Calculated properties

[GFN1-xTB (tight binding)] AgCu2I4 (P-42m), -2.4% biaxial strain in the (001) plane: cell volume per atom = 33 Å^3/atom
[DFT-r2SCAN] Mg2HgO3 (R-3m): cell volume per atom = 12 Å^3/atom
[DFT-PBEsol] HNaSe (#5): cell volume per atom = 25 Å^3/atom
[optPBE-vdW] HfPb2GeO8 (Cmm2): cell volume per atom = 13 Å^3/atom
[PET-OMat-S (machine-learned potential)] GePd₄Si (#123): cell volume per atom = 16 Å^3/atom
[AM05] MnP-type NiSi (#62), +2.25% uniaxial strain along [010]: cell volume per atom = 12 Å^3/atom [lab value: unstrained NiSi (Pnma): volume 12.10 Å³/atom (diffraction)]
[DFT-PBEsol] CdCu₂HfSe₂Te₂ (#42): cell volume per atom = 26 Å^3/atom
[DFT-PBEsol] MnNi (#59): cell volume per atom = 10 Å^3/atom [lab value: MnNi (P4/mmm): volume 11.89 Å³/atom (diffraction)]
[r2SCAN+D3(BJ)] Mg₂Se₄TeZn₃ (#160): cell volume per atom = 25 Å^3/atom
[rev-vdW-DF2] AgPtCuAl (Pmmm): cell volume per atom = 15 Å^3/atom
[PET-MAD-S 1.6+D3(BJ) (machine-learned potential)] NaSeTeY (#160): cell volume per atom = 28 Å^3/atom
[rMS-RPBEl] AlCa₂O₄ (#139): cell volume per atom = 12 Å^3/atom
[PET-OMat-S (machine-learned potential)] BaMgTe₂ (#63): cell volume per atom = 38 Å^3/atom
[r2SCAN+D3(BJ)] AsRhSe (#198), at 5 GPa: cell volume per atom = 17 Å^3/atom
[r2SCAN+rVV10] BiSbSeTe₂ (#10), -0.75% uniaxial strain along [010]: cell volume per atom = 32 Å^3/atom
[vdW-DF-C09] GaInO₄Zn (#160), -1% biaxial strain in the (0001) plane: cell volume per atom = 12 Å^3/atom